K2TiMoS6 [P4/mmm], at 6 GPa / DFT (r2SCAN) / cell length a: 4.667 angstrom / c-axis length: 9.315 angstrom / crystallographic density Dx: 3.392 g/cm^3 / mean nearest-neighbour (NN) spacing: 2.514 angstrom / mean distance d_avg of the 6 nearest atoms from the Ti site: 2.338 angstrom
AlInO3 [R-3c], -1% biaxial strain in the (0001) plane / DFT (PBE) / cell length a: 5.178 angstrom / c-axis length: 13.10 angstrom / crystallographic density Dx: 6.218 g/cm^3 / mean nearest-neighbour (NN) spacing: 1.952 angstrom / min. Al–1NN distance: 1.920 angstrom / maximum distance from Al to its first-shell neighbors: 1.920 angstrom
Fe₂Co₂PdNi₃ [Pmm2, no. 25] / DFT (PBEsol) / cell length a: 3.560 angstrom / b: 3.569 angstrom / c-axis length: 7.046 angstrom / crystallographic density Dx: 9.497 g/cm^3 / mean nearest-neighbour (NN) spacing: 2.467 angstrom
MnNbO₄ [Cmmm, no. 65], external pressure of 4 GPa / DFT (PBEsol) / cell length a: 6.431 angstrom / b: 6.512 angstrom / c-axis length: 3.001 angstrom / crystallographic density Dx: 5.598 g/cm^3 / mean nearest-neighbour (NN) spacing: 1.948 angstrom / mean distance d_avg of the 6 nearest atoms from the Mn site: 1.949 angstrom [observed: MnNbO4 (rutile, P42/mnm) at ambient pressure: density 5.02 g/cm³ (293 K, pycnometry)]
CdMn₃Te₄ [P3̄m1, no. 164], external pressure of 1.5 GPa / DFT (PBE) / cell length a: 4.125 angstrom / c-axis length: 13.15 angstrom / crystallographic density Dx: 6.751 g/cm^3 / mean nearest-neighbour (NN) spacing: 2.874 angstrom
ordered Cd₀.₅Zn₀.₅MnSe₂ [Pm, no. 6], ε_biax = +3% in the (100) plane / DFT (PBE) / cell length a: 7.048 angstrom / b: 4.303 angstrom / c-axis length: 7.460 angstrom / crystallographic density Dx: 4.725 g/cm^3 / mean nearest-neighbour (NN) spacing: 2.531 angstrom / min. Se–1NN distance: 2.473 angstrom
Ga [Cmce] / DFT (PBEsol) / cell length a: 4.498 angstrom / b: 7.646 angstrom / c-axis length: 4.512 angstrom / crystallographic density Dx: 5.970 g/cm^3 / mean nearest-neighbour (NN) spacing: 2.495 angstrom / min. Ga–1NN distance: 2.495 angstrom [observed: a = 4.521, b = 7.662, c = 4.527 Å (293 K, on the paper's own axes), density 5.95 g/cm³ (293 K)]
Fe₃NiB₄ [Cm, no. 8], -1% strain applied along the [100] axis / DFT (PBE) / cell length a: 5.708 angstrom / b: 5.997 angstrom / c-axis length: 3.967 angstrom / crystallographic density Dx: 7.058 g/cm^3 / mean nearest-neighbour (NN) spacing: 1.966 angstrom / min. Ni–1NN distance: 2.119 angstrom
paraelectric LiNbO₃, external pressure of 9 GPa / DFT (PBEsol) / cell length a: 5.096 angstrom / c-axis length: 13.41 angstrom / crystallographic density Dx: 4.886 g/cm^3 / mean nearest-neighbour (NN) spacing: 1.904 angstrom / min. Li–1NN distance: 1.890 angstrom / maximum distance from Li to its first-shell neighbors: 1.890 angstrom [observed: LiNbO3 (R-3c) at ambient pressure: a = 5.138, c = 13.499 Å (diffraction); LiNbO3 (R3c) at ambient pressure: density 4.7 g/cm³ (single crystal, Li-deficient)]
Mn2PBr [Cm], +2% uniaxial strain along [100] / DFT (PBE) / cell length a: 6.930 angstrom / b: 3.600 angstrom / c-axis length: 6.466 angstrom / crystallographic density Dx: 4.561 g/cm^3 / mean nearest-neighbour (NN) spacing: 2.410 angstrom / min. P–1NN distance: 2.344 angstrom
Nb₂WRuO₈ [Cmm2, no. 35], ε_biax = +2% in the (001) plane / DFT (PBE) / cell length a: 7.041 angstrom / b: 7.095 angstrom / c-axis length: 5.666 angstrom / crystallographic density Dx: 7.025 g/cm^3 / mean nearest-neighbour (NN) spacing: 2.018 angstrom / min. Ru–1NN distance: 2.032 angstrom
anatase TiO₂ [I4₁/amd, no. 141], ε_biax = -2.4% in the (001) plane / DFT (PBE) / cell length a: 3.711 angstrom / c-axis length: 10.09 angstrom / crystallographic density Dx: 3.818 g/cm^3 / mean nearest-neighbour (NN) spacing: 1.918 angstrom / min. Ti–1NN distance: 1.918 angstrom / maximum distance from Ti to its first-shell neighbors: 2.037 angstrom [observed: unstrained TiO2 (anatase, I41/amd): a = 3.8 Å (XRD), density 3.89 g/cm³]
RuPt₂NiSi₂ [R3̄m, no. 166], external pressure of 5 GPa / DFT (LDA) / cell length a: 3.225 angstrom / c-axis length: 27.78 angstrom / crystallographic density Dx: 12.07 g/cm^3 / mean nearest-neighbour (NN) spacing: 2.356 angstrom / min. Ni–1NN distance: 2.270 angstrom / maximum distance from Ni to its first-shell neighbors: 2.270 angstrom
Heusler YbAu₂In, ε_biax = +0.75% in the (111) plane / DFT (PBEsol) / cell length a: 6.848 angstrom / crystallographic density Dx: 14.10 g/cm^3 / mean nearest-neighbour (NN) spacing: 2.933 angstrom / min. Au–1NN distance: 2.928 angstrom / maximum distance from Au to its first-shell neighbors: 2.978 angstrom / strain component in the direction normal to (111): -0.607 % [observed: unstrained YbAu2In (Heusler type, Fm-3m): a = 6.86 Å (298 K, cubic cell doubled relative to CsCl cell)]
Cs₂SnICl₅ [I4mm, no. 107] / DFT (PBE) / cell length a: 7.925 angstrom / c-axis length: 10.66 angstrom / crystallographic density Dx: 3.416 g/cm^3 / mean nearest-neighbour (NN) spacing: 2.834 angstrom / min. Cl–1NN distance: 2.464 angstrom / maximum distance from Cl to its first-shell neighbors: 2.494 angstrom
Li₃TlCr₂F₁₂ [P3̄, no. 147] / PBE+U / cell length a: 5.135 angstrom / c-axis length: 9.502 angstrom
PdNi3GeSi [Pmma], at 6 GPa / DFT (PBE) / cell length a: 4.955 angstrom / b: 3.674 angstrom / c-axis length: 8.048 angstrom / crystallographic density Dx: 8.688 g/cm^3 / mean nearest-neighbour (NN) spacing: 2.369 angstrom / min. Pd–1NN distance: 2.410 angstrom
ScNbO₄ [P4̄m2, no. 115], external pressure of 20 GPa / DFT (PBEsol) / cell length a: 3.399 angstrom / c-axis length: 4.937 angstrom / crystallographic density Dx: 5.878 g/cm^3 / mean nearest-neighbour (NN) spacing: 1.983 angstrom / min. O–1NN distance: 1.954 angstrom / maximum distance from O to its first-shell neighbors: 2.011 angstrom
Ta₃AlC₂ MAX phase, ε_biax = -2.25% in the (0001) plane / DFT (PBE) / cell length a: 3.031 angstrom / c-axis length: 19.56 angstrom / crystallographic density Dx: 12.67 g/cm^3 / mean nearest-neighbour (NN) spacing: 2.294 angstrom / min. Ta–1NN distance: 2.175 angstrom / maximum distance from Ta to its first-shell neighbors: 2.201 angstrom [observed: unstrained Ta3AlC2 (P63/mmc): a = 3.09, c = 19.135 Å (293 K, diffraction), density 12.2 g/cm³ (theoretical density from lattice parameters)]
ordered Cs₀.₇₅Rb₀.₂₅Cl [Cmmm, no. 65] / DFT (PBE) / cell length a: 8.301 angstrom / b: 16.59 angstrom / c-axis length: 4.147 angstrom / crystallographic density Dx: 3.639 g/cm^3 / mean nearest-neighbour (NN) spacing: 3.557 angstrom / min. Cl–1NN distance: 3.537 angstrom
PdSe [P6₃/mmc, no. 194], -1% strain applied along the [0001] axis / DFT (r2SCAN) / cell length a: 3.848 angstrom / c-axis length: 5.733 angstrom / crystallographic density Dx: 8.374 g/cm^3 / mean nearest-neighbour (NN) spacing: 2.644 angstrom / min. Pd–1NN distance: 2.644 angstrom / maximum distance from Pd to its first-shell neighbors: 2.867 angstrom [observed: unstrained PdSe (P42/m): density 7.8 g/cm³]
SnGeSiS₆ [Cc, no. 9], external pressure of 3 GPa / DFT (PBE) / cell length a: 12.60 angstrom / b: 12.43 angstrom / c-axis length: 5.786 angstrom / crystallographic density Dx: 3.335 g/cm^3 / mean nearest-neighbour (NN) spacing: 2.199 angstrom / min. Si–1NN distance: 2.124 angstrom
GaBNP [P6̄m2, no. 187], ε_biax = -1% in the (0001) plane / PBE+D3(BJ) / cell length a: 3.169 angstrom / c-axis length: 6.976 angstrom / crystallographic density Dx: 3.436 g/cm^3 / mean nearest-neighbour (NN) spacing: 1.830 angstrom / min. B–1NN distance: 1.830 angstrom / maximum distance from B to its first-shell neighbors: 1.830 angstrom
Cd2ZnS2Se [I-4m2], -0.5% biaxial strain in the (001) plane / DFT (PBEsol) / cell length a: 4.030 angstrom / c-axis length: 17.56 angstrom / crystallographic density Dx: 5.044 g/cm^3 / mean nearest-neighbour (NN) spacing: 2.453 angstrom / min. Zn–1NN distance: 2.358 angstrom / maximum distance from Zn to its first-shell neighbors: 2.358 angstrom
orthorhombic tridymite (SiO2) [C2221] / DFT (PBE) / cell length a: 5.046 angstrom / b: 8.925 angstrom / c-axis length: 8.380 angstrom / crystallographic density Dx: 2.115 g/cm^3 / mean nearest-neighbour (NN) spacing: 1.620 angstrom / shortest distance between silicon and a neighbouring atom: 1.616 angstrom [observed: a = 5.034, b = 8.755, c = 8.212 Å (diffraction, on the paper's own axes), density 2.26 g/cm³ (α-tridymite)]
Ti₄MoAl₃ [Cm, no. 8], ε_biax = -1% in the (100) plane / DFT (r2SCAN) / cell length a: 10.01 angstrom / b: 9.098 angstrom / c-axis length: 2.806 angstrom / crystallographic density Dx: 4.796 g/cm^3 / mean nearest-neighbour (NN) spacing: 2.706 angstrom / min. Ti–1NN distance: 2.698 angstrom
ordered InP₀.₅As₀.₅ [P4̄m2, no. 115], ε_biax = +1% in the (001) plane / DFT (LDA) / cell length a: 4.232 angstrom / c-axis length: 11.69 angstrom / crystallographic density Dx: 5.323 g/cm^3 / mean nearest-neighbour (NN) spacing: 2.565 angstrom / min. As–1NN distance: 2.600 angstrom / maximum distance from As to its first-shell neighbors: 2.601 angstrom
Li2AsPS6 [Cm], +3% biaxial strain in the (100) plane / DFT (r2SCAN) / cell length a: 11.46 angstrom / b: 7.250 angstrom / c-axis length: 6.818 angstrom / crystallographic density Dx: 2.293 g/cm^3 / mean nearest-neighbour (NN) spacing: 2.166 angstrom / min. As–1NN distance: 2.101 angstrom
SnWO₅ [Pm, no. 6], -1.2% strain applied along the [100] axis / DFT (PBEsol) / cell length a: 3.749 angstrom / b: 3.777 angstrom / c-axis length: 6.740 angstrom / crystallographic density Dx: 6.708 g/cm^3 / mean nearest-neighbour (NN) spacing: 1.899 angstrom / min. Sn–1NN distance: 1.958 angstrom
Tb₃Ni₆Ga₂ [Im3̄m, no. 229] / DFT (PBE) / cell length a: 8.899 angstrom [observed: a = 8.894 Å (Ce3Ni6Si2 type)]
CaHf₂W₂S₆ [P4/mmm, no. 123], external pressure of 10 GPa / DFT (PBEsol) / cell length a: 4.696 angstrom / c-axis length: 8.705 angstrom / crystallographic density Dx: 8.280 g/cm^3 / mean nearest-neighbour (NN) spacing: 2.455 angstrom / min. Ca–1NN distance: 3.054 angstrom / maximum distance from Ca to its first-shell neighbors: 3.320 angstrom
Ca₆MgTl [R3̄m, no. 166], ε_biax = +3% in the (0001) plane / DFT (r2SCAN) / cell length a: 5.976 angstrom / c-axis length: 28.25 angstrom / crystallographic density Dx: 2.675 g/cm^3 / mean nearest-neighbour (NN) spacing: 3.490 angstrom / min. Tl–1NN distance: 3.368 angstrom / maximum distance from Tl to its first-shell neighbors: 3.625 angstrom